Computed values

Experimentally, Ag2Ta4O11 (R-3c) has a band gap of 3.9 eV (powder). HSE gives rhombohedral Ag$_{2}$Ta$_{4}$O$_{11}$ in R$\bar{3}$c, no. 167 a calculated band gap E$_{g}$ of 4.13 eV.

HSE predicts that rhombohedral SnNb$_{3}$(PO$_{4}$)$_{6}$ in R3, no. 146 has a calculated band gap E$_{g}$ of 1.05 eV.

r2SCAN+rVV10 predicts that rhombohedral Sn$_{2}$Ge$_{4}$Te$_{7}$ in R$\bar{3}$m, no. 166 has a calculated band gap E$_{g}$ of 0.00 eV.

HSE predicts that monoclinic C$_{8}$H$_{8}$N$_{4}$O$_{2}$S in Cc, no. 9 has a calculated band gap E$_{g}$ of 4.75 eV.

HSE gives monoclinic Rb$_{2}$CeSc$_{2}$S$_{6}$ in C2/m, no. 12 a calculated band gap E$_{g}$ of 2.44 eV.

HSE gives triclinic KCdCo$_{2}$Br$_{8}$ in P1, no. 1 a calculated band gap E$_{g}$ of 0.00 eV.

r²SCAN gives rhombohedral Ti$_{2}$Co$_{3}$Ga$_{2}$ in R$\bar{3}$m, no. 166 a calculated band gap E$_{g}$ of 0.00 eV.

r²SCAN gives orthorhombic Rh$_{2}$SnBi in Pmc2$_{1}$, no. 26 a calculated band gap E$_{g}$ of 0.00 eV.

HSE gives SrBiMnSbO6 in Pc a calculated band gap E$_{g}$ of 3.71 eV.

HSE predicts that monoclinic NpSn$_{2}$Cl$_{8}$ in C2/m, no. 12 has a calculated band gap E$_{g}$ of 2.62 eV.

HSE gives rhombohedral Na$_{3}$PaPu$_{3}$Te$_{8}$ in R$\bar{3}$m, no. 166 a calculated band gap E$_{g}$ of 1.93 eV.

HSE gives Pb2TeI2 in P-3m1 a calculated band gap E$_{g}$ of 2.00 eV.

r²SCAN gives K2CuH3 in Cmce a calculated band gap E$_{g}$ of 2.54 eV.

HSE predicts that glaserite-type Rb$_{3}$LuV$_{2}$O$_{8}$ has a calculated band gap E$_{g}$ of 4.99 eV.

HSE predicts that NbS4I in C2/c has a calculated band gap E$_{g}$ of 0.00 eV.

HSE predicts that Ca2LaInTe4 in P2/m has a calculated band gap E$_{g}$ of 0.25 eV.